Simulation summary

## tetragonal Al6AgAuLa2 in P4mm, +2% uniaxial strain parallel to [010]
DFT-PBEsol results
mean transverse normal strain: -0.505 %

## 2H-Si0.5Ge0.5, +2% uniaxial strain parallel to [1-100]
DFT (LDA) results
V/N: 20.8 Å3/atom

## monoclinic ordered Ge0.8Si0.2 in C2/m
HSE06@PBE results
theoretical band gap: 0.76 eV
lab value: Ge0.8Si0.2 (alloy, Fd-3m): band gap = 0.86 eV (single crystal)

## Ni3Ag3GaBi in Pmm2
DFT-PBEsol results
heat of formation: 0.12 eV per atom

## In4NPAs2 in Pm
PBE+D3(BJ) results
theoretical band gap: 0.00 eV

## trigonal Ga2InAgC2 in P-3m1, P = 3 GPa
DFT (r2SCAN) results
electronic density of states near the Fermi level (within about 0.2 eV): 0.221 states/eV per atom

## tetragonal SnMgS2 in P4/nmm, P = 4 GPa
rVV10 results
direction-averaged hole mass m_h (harmonic mean): 0.770 m0

## tetragonal SnZnO2 in P4mm
PBE+D3(BJ) results
direction-averaged hole mass m_h (harmonic mean): 1.166 m0

## spinel Ni2ZnO4, ε_biax = +1.2% in the (111) plane
DFT-PBE results
net magnetic moment μ: 0.29 μ_B/atom

## rock-salt YBi in Fm-3m
DFT (LDA) results
electronic density of states near the Fermi level (within about 0.2 eV): 0.146 states/eV per atom
arithmetic mean of the Voigt and Reuss shear moduli: 37.04 GPa
VRH Young's modulus: 93.03 GPa
stiffness matrix element C11: 157.8 GPa
stiffness matrix element C12: 16.35 GPa
stiffness matrix element C44: 23.29 GPa

## Ti3GaO6 in R3
DFT-PBE results
electronic density of states near the Fermi level (within about 0.2 eV): 0.606 states/eV per atom
spin polarization near the Fermi level: 13.30 %
maximum site-projected spin moment: 0.345 μB

## GaAlN2 in P3m1, -1.5% biaxial strain in the (0001) plane
MS2 results
theoretical minimum direct band gap: 2.668 eV

## rhombohedral Sn2PbAu2Li in R3m
MACE-MPA-0 (machine-learned potential) results
minimum optical phonon frequency ω_min at the Γ point (imaginary modes negative): 30.87 cm-1

## rhombohedral Sc2TiLaO6 in R32
MACE-MPA-0 (machine-learned potential) results
V/N: 12.6 Å3/atom

## rhombohedral NaAsSe2 in R-3m
DFT (r2SCAN) results
bulk modulus: 45 GPa

## orthorhombic AlGaPN in Pmm2
DFT (LDA) results
bulk modulus: 123 GPa

## orthorhombic NbPb2LaO6 in Amm2
MACE-MPA-0 (machine-learned potential) results
remark: without LO-TO splitting
top zone-centre optical mode: 784 cm-1

## trigonal TiZrHfN3 in P3m1
DFT-PBE results
V/N: 11.2 Å3/atom

## HfO2 in P42/nmc
SevenNet-l3i5 (machine-learned potential) results
V/N: 11.3 Å3/atom
lab value: HfO2 (P21/c): volume = 11.53 Å³/atom (diffraction)

## Sc2AlAs3 in Immm
DFT-PBE results
theoretical band gap: 0.00 eV

## BiSbTe3, sheet
DFT-PBEsol results
valence band maximum below the vacuum level: 5.13 eV

## tetragonal NiCo5Fe4 in P4/mmm
EAM (force field) results
remark: without LO-TO splitting
top zone-centre optical mode: 288 cm-1

## orthorhombic AlIn4Y3N8 in C222, +3% uniaxial strain parallel to [100]
MACE-MPA-0+D3(BJ) (machine-learned potential) results
elastic strain energy: 7.379 meV per atom
applied uniaxial stress (σ > 0 for tension): 5.861 GPa

## monoclinic ZnCd5SSe5 in Cm, +1.2% uniaxial strain parallel to [010]
DFT-PBE results
CBM effective mass: 0.06 m0